{"formula": "ordered InP0.5As0.5", "sg": "Pm, monoclinic", "xc": "r²SCAN", "shear modulus (Hill average) [GPa]": 31.49, "Young's modulus (Hill average) [GPa]": 80.93, "Poisson's ratio (Hill average)": 0.285, "Vickers hardness (empirical estimate) [GPa]": 4.754, "longitudinal speed of sound in a polycrystal [km/s]": 4.514}
{"formula": "B2Ga3InN6", "sg": "P3m1, trigonal", "xc": "optB88-vdW", "formation energy [eV/atom]": -0.47}
{"formula": "Ba2MnSnO6", "sg": "P-3m1", "case": "+1% uniaxial strain along [0001]", "xc": "GGA-PBE", "net magnetic moment [μB/atom]": 0.30}
{"formula": "ordered Sn0.125Si0.875", "sg": "R3, rhombohedral", "xc": "PET-OMat-S (machine-learned potential)", "remark": "without LO-TO splitting", "highest zone-center phonon frequency [cm-1]": 459}
{"formula": "ordered Ge0.5Si0.5O2", "sg": "C2, monoclinic", "case": "uniaxial [001] strain of -1.5%", "xc": "HSE06@PBE", "theoretical band gap [eV]": 6.21}
{"formula": "AlLa2O6V", "sg": "P4/mmm, tetragonal", "xc": "RPBE", "net magnetic moment [μB/atom]": 0.19}
{"formula": "Ag6CS", "sg": "P-6m2, hexagonal", "xc": "PET-OMAD-S (machine-learned potential)", "remark": "without LO-TO splitting", "highest zone-center phonon frequency [cm-1]": 456}
{"formula": "Co2IrSi6", "sg": "P-3m1", "xc": "PET-OMat-S (machine-learned potential)", "formation energy [eV/atom]": -0.45}
{"formula": "ordered Hf0.5Ti0.5N", "sg": "P4/mmm, tetragonal", "case": "+2% biaxial strain parallel to (001)", "xc": "GGA-PBE", "volume [Å³/atom]": 11.1}
{"formula": "GeSSn2Te2", "sg": "P3m1, trigonal", "xc": "PET-MAD-S 1.6 (machine-learned potential)", "formation energy [eV/atom]": -0.22}
{"formula": "ordered Sc2Se1.5Te1.5", "sg": "P2/m, monoclinic", "xc": "LDA", "remark": "doubtful: the gap is so narrow that the bands may be inverted", "hole mass (harmonic mean over directions) [m_e]": 0.244}
{"formula": "Al9Nb3Ti4", "sg": "P4/mmm, tetragonal", "case": "-2% biaxial strain parallel to (001)", "xc": "GGA-PBEsol", "strain normal to the (001) plane [%]": 1.796}
{"formula": "ordered Ge0.5Sn0.5O", "sg": "P4/nmm, tetragonal", "xc": "LDA", "remark": "doubtful: it includes the strain energy of another functional's geometry", "formation energy [eV/atom]": -1.30}
{"formula": "AlGaIn6N8", "sg": "P3m1, trigonal", "xc": "HSE06@PBE", "theoretical smallest direct gap [eV]": 1.417}
{"formula": "orthorhombic P2W", "case": "-0.5% biaxial strain parallel to (100)", "xc": "CHGNet 0.3.0 (machine-learned potential)", "volume [Å³/atom]": 15.0, "expt.": "unstrained P2W (Cmc21): volume = 14.64 Å³/atom (diffraction)"}
{"formula": "Cu2SeSO8", "sg": "Amm2", "xc": "GGA-PBEsol", "formation energy [eV/atom]": -0.82}
{"formula": "A-type O3Y2", "sg": "P-3m1, trigonal", "xc": "GW (G0W0 from PBE)", "theoretical band gap [eV]": 5.80, "expt.": "O3Y2 (Ia-3): band gap = 5.8 eV"}
{"formula": "HfTiO4", "sg": "C2/m", "case": "+3% uniaxial strain along [010]", "xc": "PET-OMAD-S (machine-learned potential)", "energy relative to the unstrained cell [meV/atom]": 8.184, "uniaxial stress, positive in tension [GPa]": 6.824}
{"formula": "Br6Pb2Zn", "sg": "I4/mmm, tetragonal", "xc": "LDA", "remark": "without LO-TO splitting", "highest zone-center phonon frequency [cm-1]": 209}
{"formula": "P2Pd", "sg": "C2/c, monoclinic", "xc": "r²SCAN", "volume [Å³/atom]": 16.8}
{"formula": "Co2OTe", "sg": "P3m1, trigonal", "xc": "GGA-PBE", "density of states within about 0.2 eV of the Fermi level [states/eV per atom]": 0.656, "mean Fermi velocity [10⁵ m/s]": 1.968, "spin polarisation near the Fermi level [%]": -28.35, "largest spin moment on one atom [μB]": 1.953}
{"formula": "S4SbTa", "sg": "P-6m2, hexagonal", "xc": "rVV10", "bulk modulus [GPa]": 45}
{"formula": "ZnO", "sg": "P42/mnm", "case": "at 4.5 GPa", "xc": "LDA", "remark": "without LO-TO splitting", "highest zone-center phonon frequency [cm-1]": 633, "expt.": "ZnO (P63mc): highest zone-centre phonon = 552 cm⁻¹ (the silent B1 mode, at 10 K, by inelastic neutron scattering, on a single crystal)"}
{"formula": "PbS3Si", "sg": "R3c, rhombohedral", "case": "uniaxial [0001] strain of -2%", "xc": "GGA-PBEsol", "lattice constant a [Å]": 6.626, "lattice constant c [Å]": 20.83, "density [g/cm³]": 4.170, "mean distance to the nearest neighbour [Å]": 2.218, "shortest distance from S to its first shell of neighbours [Å]": 2.047, "longest distance from S to its first shell of neighbours [Å]": 2.047}
{"formula": "MoN2V", "sg": "P3m1, trigonal", "case": "-0.5% biaxial strain parallel to (0001)", "xc": "GGA-PBEsol", "lattice constant a [Å]": 2.768, "lattice constant c [Å]": 10.94, "density [g/cm³]": 8.007, "mean distance to the nearest neighbour [Å]": 2.084, "shortest distance from V to its first shell of neighbours [Å]": 2.052, "longest distance from V to its first shell of neighbours [Å]": 2.078}
{"formula": "O3PbZr", "sg": "Amm2, orthorhombic", "xc": "GGA-PBEsol", "volume [Å³/atom]": 14.5, "expt.": "volume = 14.36 Å³/atom (diffraction)"}
{"formula": "ordered Si0.25Ge0.75O2", "sg": "Immm, orthorhombic", "case": "-1% biaxial strain parallel to (001)", "xc": "GGA-PBE", "longest distance from O to its first shell of neighbours [Å]": 1.959, "strain normal to the (001) plane [%]": 0.294}
{"formula": "Ca2O3Zn", "sg": "P-6m2, hexagonal", "xc": "SevenNet-0 (machine-learned potential)", "lowest optical phonon at the zone centre (negative if imaginary) [cm⁻¹]": 80.81}
{"formula": "AsNaZn", "sg": "P4/nmm, tetragonal", "case": "+0.75% biaxial strain parallel to (001)", "xc": "LDA", "energy relative to the unstrained cell [meV/atom]": 0.816, "mean in-plane stress, positive in tension [GPa]": 0.875}
{"formula": "Hf3TiN2", "sg": "Cc", "xc": "GGA-PBE", "density of states within about 0.4 eV of the Fermi level [states/eV per atom]": 0.471}
{"formula": "MoS4Ti", "sg": "P-6m2, hexagonal", "case": "+0.75% [11-20]/[1-100] shear strain", "xc": "r2SCAN+D3(BJ)", "energy relative to the unstrained cell [meV/atom]": 0.211, "shear stress [GPa]": 0.494}
{"formula": "AgMg", "sg": "R-3m, rhombohedral", "case": "-4.5% biaxial strain parallel to (0001)", "xc": "LDA", "density of states within about 0.2 eV of the Fermi level [states/eV per atom]": 0.305, "energy relative to the unstrained cell [meV/atom]": 40.21, "mean in-plane stress, positive in tension [GPa]": -8.877}